Simulation summary

hexagonal samarium(III) phosphate by DFT-r2SCAN -> enthalpy of formation -3.2 eV/atom [lab value: SmPO4 (monazite, P21/c): formation enthalpy = -1966 kJ/mol, or -3.396 eV/atom (powder, 298.15 K, high temperature drop solution calorimetry)]
monoclinic Cs$_{2}$Ge$_{2}$Se$_{5}$ (C2/c) by r2SCAN+rVV10 -> volume per atom 35 Å^3/atom
monoclinic RbSbO$_{2}$ (C2/c) by G₀W₀@r2SCAN -> min. E$_{g}$^dir (G0W0, r2SCAN start) 4.14 eV, E$_{g}$,dir − E$_{g}$ (G0W0 on r2SCAN) 0.00 eV
orthorhombic PbTlOF (Pmc2$_{1}$) by r2SCAN, of the electrons alone, at long wavelengths -> double refraction 0.044, index of refraction (n) 2.316
cubic IrRhLu$_{2}$ (Fm$\bar{3}$m) by isotropic Eliashberg theory in PBEsol -> superconducting transition temperature from isotropic Eliashberg theory 0.0 K
cubic Be$_{2}$PdRu (Fm$\bar{3}$m) by PBEsol with the coupling to phonons -> γ 5.80 mJ/(mol K²)
tetragonal CdGeS$_{3}$ (I$\bar{4}$2d) by DFT-r2SCAN -> computed Kane energy at the minimum direct band gap 2.38 eV
hexagonal lutetium trichloride (P6$_{3}$/mmc) by r2SCAN+D4, averaged at 300 K -> mean hole effective mass m$_{h}$* 1.92 m_0
trigonal Li$_{3}$H$_{2}$F (P$\bar{3}$m1) by DFT-r2SCAN -> computed bandgap energy 5.0 eV
orthorhombic sodium tellurate(VI) (Pbam) by DFT-r2SCAN (remark: without LO-TO splitting) -> highest-frequency Γ mode without LO–TO splitting 799 cm⁻¹
tetragonal PtCaGe (I4$_{1}$md) by DFT-PBEsol -> intrinsic (phonon-limited) resistivity along the easy transport direction at 300 K 80.37 μΩ cm, ratio of the resistivity along the least conductive direction to that along the most conductive 1.14, phonon contribution to the electrical resistivity at 77 K (Ziman formula) 17.24 μΩ cm, temperature coefficient of the phonon-limited resistivity at 300 K 0.35 % per K, τ$_{Drude}$(300 K) 6.1 fs, plasma frequency (PBEsol) 3.09 eV
monoclinic KI$_{2}$Cl (P2/m) by r2SCAN+rVV10 -> static dielectric constant ε$_{0}$ 19
monoclinic K$_{3}$OBr (C2/m) by vdW-DF-cx -> enthalpy of formation -1.4 eV/atom
CaBi2Sb2O9 (Fmm2) by DFT-r2SCAN -> theoretical density 7.46 g/cm³, energy relative to competing phases 62 meV/atom, cohesion energy 4.41 eV/atom
tetragonal CdCaN (P4/nmm) by phonons alone in PBEsol, at 300 K -> electron mean free path λ (300 K) 10.5 nm
BaHoFe2O5 (P4/mmm) by DFT-PBEsol -> enthalpy of formation -2.3 eV/atom